formula & space group & case & theory & calculated minimum direct energy gap [eV] & measured \\
\hline
CaBa₂Te₃ & P3̄m1 & - & HSE06 hybrid DFT & 2.876 & - \\
BiCdMgLi₂Sb & Pmm2 & +3.6% shear strain between [001] and [100] & r2SCAN meta-GGA & 0.731 & - \\
TlLiCl₂ & Cmcm & -1.5% biaxial strain in the (010) plane & SOGGA & 3.574 & - \\
Hg₂AgBSe₂S₂ & Pmn2₁ & - & r2SCANh & 1.199 & - \\
PbGeO4 & I41md & - & SCAN+rVV10 & 0.214 & - \\
chalcopyrite copper aluminum diselenide & - & - & HSE06+D3(BJ) & 2.361 & band gap = 2.65 eV \\
ordered Al₁.₅Ga₀.₅O₃ & Pc & -2% uniaxial strain along [010] & rSCAN & 5.339 & Al1.5Ga0.5O3 (alloy, R-3c): band gap = 7.88 eV (film, XPS energy-loss onset) \\
Ga₅In₂As₇ & R3m & on the lattice of In2Ga5P7 & PBE0 & 1.993 & - \\